| crystal | space group | case | measured | theory | remark | calculated energy band gap [eV] |
|---|---|---|---|---|---|---|
| AlInSeTe₂ | - | atomically thin sheet | - | HSE06 | - | 0.00 |
| H₂CoO₂ | P-3m1, trigonal | biaxial ε_∥ = +1.6%, (0001) plane | - | HSE06 | - | 0.00 |
| silicon(IV) oxide | P1, triclinic | biaxial ε_∥ = -1%, (001) plane | unstrained SiO2 (quartz, P3121): band gap = 9.0 eV (approximate) | HSE06@PBE | - | 7.51 |
| Cs₂MgH₂F₂ | I4/mmm, tetragonal | uniaxial strain ε = +1.5% along [001] | - | HSE06@PBE | - | 4.90 |
| Fe₇Rh₄Ni₃ | Pm, monoclinic | - | - | PBE | - | 0.00 |
| AgCd₂AlO₄ | P2/m, monoclinic | lattice parameters set to AgCd₂FeO₄ values | - | PBE | - | 0.00 |
| beta-stannous selenide | Cmcm, orthorhombic | biaxial ε_∥ = +1.6%, (010) plane | unstrained SnSe (phase not stated): band gap = 0.9 eV (indirect, bulk) | HSE06@PBE | doubtful | 0.91 |
| ordered W₀.₅Mo₀.₅SSe | P-6m2, hexagonal | biaxial ε_∥ = +2%, (0001) plane | W0.5Mo0.5SSe (alloy, P63/mmc): optical gap = 1.74 eV (nanostructure, UV-Vis absorbance) | PBEsol | - | 0.19 |